Computed values

## Ni2SnO4 (Fd-3m), on the lattice of Ni2GeO4
GGA-PBEsol results
maximum local spin moment: 1.509 Bohr magnetons

## Na₃CrH₆ (R3̄, #148)
vdW-DF-cx results
maximum local spin moment: 2.605 Bohr magnetons

## Ni₄SnSiO₈ (F4̄3m, #216)
LMBJ results
maximum local spin moment: 1.796 Bohr magnetons

## Fr₂Mn₂BrCl₅ (Amm2, #38), +0.8% uniaxial deformation along [100]
r²SCAN results
remark: not the ground state
maximum local spin moment: 4.559 Bohr magnetons
E(ε) − E(0): 0.285 meV/atom
uniaxial stress (tension positive): 0.365 GPa

## copper(I) hexafluoroantimonate (R3̄, #148)
HSE results
maximum local spin moment: 0.052 Bohr magnetons

## LiOsF6 (P312)
r²SCAN results
remark: doubtful: two programs disagree under PBEsol
maximum local spin moment: 1.674 Bohr magnetons

## Ca2ZrMnO6 (Fm-3m), on the lattice of Sr2ZrMnO6
r²SCAN results
maximum local spin moment: 2.608 Bohr magnetons

## Mg₂MnHgTe₄ (P3m1, #156), lattice fixed to that of Mg₂CdHgTe₄
M11 results
maximum local spin moment: 4.836 Bohr magnetons

## Ba₂MnTeO₆ (Fm3̄m, #225)
PBE0 results
remark: not the ground state
maximum local spin moment: 4.439 Bohr magnetons
measured: ordered moment 4.34 μB (for Mn, 2.1 K, neutron powder diffraction)

## MnZnS₂ (P4̄m2, #115), lattice fixed to that of MnZnSe₂
MGGAC results
maximum local spin moment: 4.326 Bohr magnetons

## MnZnTe₂ (P4̄m2, #115)
r²SCAN results
maximum local spin moment: 4.075 Bohr magnetons

## Na₂AuCoO₄ (Cm, #8), +1.5% isotropic strain within the (100) plane
r2SCAN+rVV10 results
maximum local spin moment: 1.623 Bohr magnetons
E(ε) − E(0): 2.107 meV/atom
average of the two in-plane principal stresses (tension taken as positive): 1.621 GPa

## NaAlVO4 (I-4)
HSE results
maximum local spin moment: 0.786 Bohr magnetons

## TiVBr₆ (P3̄1m, #162), lattice fixed to that of HfVBr₆
PBEsol+SOC results
maximum local spin moment: 2.221 Bohr magnetons
magnitude of the largest atomic orbital magnetic moment: 0.019 Bohr magnetons

## Ni2Ag3 (R-3m)
AM05 results
remark: doubtful
maximum local spin moment: 0.249 Bohr magnetons

## WV₂S₅Te (Cm, #8)
HISS results
maximum local spin moment: 1.455 Bohr magnetons

## CrTe2 (Cmcm)
DFT-LDA results
maximum local spin moment: 1.953 Bohr magnetons

## NiWO4 (P2/c), -3% biaxial strain in the (100) plane
HSE results
remark: not the ground state
maximum local spin moment: 1.748 Bohr magnetons
E(ε) − E(0): 18.27 meV/atom
average of the two in-plane principal stresses (tension taken as positive): -9.166 GPa
measured: NiWO4 (P2/c): ordered moment 2.25 μB (for Ni, by neutron diffraction, on a single crystal)

## SrTiF₅ (C2/c, #15)
r2SCAN+D3(BJ) results
maximum local spin moment: 0.757 Bohr magnetons

## MnFeSi₈ (Cmmm, #65)
HSE results
remark: doubtful
maximum local spin moment: 0.991 Bohr magnetons

## AgFeS2 (I-4)
r2SCAN+rVV10 results
maximum local spin moment: 3.452 Bohr magnetons

## Gd₆TeO₁₂ (R3̄, #148)
r²SCAN results
maximum local spin moment: 6.901 Bohr magnetons

## InNiF₆ (R3̄, #148), ε = +3% along [0001], all other strain components zero
r²SCAN results
maximum local spin moment: 2.249 Bohr magnetons
E(ε) − E(0): 3.379 meV/atom
uniaxial stress (tension positive): 2.832 GPa

## Rb₂MnI₄ (I4/mmm, #139), -2.25% isotropic strain within the (001) plane
PBEsol+SOC results
maximum local spin moment: 4.256 Bohr magnetons
magnitude of the largest atomic orbital magnetic moment: 0.033 Bohr magnetons

## nickel phosphorus triselenide (C2/m, #12)
HSE12s results
remark: not the ground state
maximum local spin moment: 1.628 Bohr magnetons

## NaRhF₆ (R3̄, #148)
r2SCAN+SOC results
maximum local spin moment: 1.233 Bohr magnetons
magnitude of the largest atomic orbital magnetic moment: 0.006 Bohr magnetons

## rhombohedral BiFeO3 (R3c), +2% biaxial strain in the (10-10) plane, other dimensions held
AM05 results
maximum local spin moment: 3.678 Bohr magnetons
measured: unstrained BiFeO3 (perovskite, R3c): ordered moment 3.7 μB (for Fe, neutron diffraction)

## Cs₃CuF₆ (P1̄, #2), under 6 GPa pressure
PBEsol+U results
maximum local spin moment: 1.170 Bohr magnetons

## manganese diselenide (P6₃/mmc, #194)
r2SCAN+SOC results
remark: not the ground state
maximum local spin moment: 3.531 Bohr magnetons
magnitude of the largest atomic orbital magnetic moment: 0.025 Bohr magnetons
measured: MnSe2 (cubic, Pa-3): ordered moment 5 μB (for Mn, 4.2 K)

## europium dicarbide (I4/mmm, #139)
HSE12 results
maximum local spin moment: 6.896 Bohr magnetons

## YVOSe2 (C2/m), at 2.5 GPa
HISS results
maximum local spin moment: 1.926 Bohr magnetons

## MnPd₂O₆ (P3̄1m, #162)
LDA (VWN) results
maximum local spin moment: 2.547 Bohr magnetons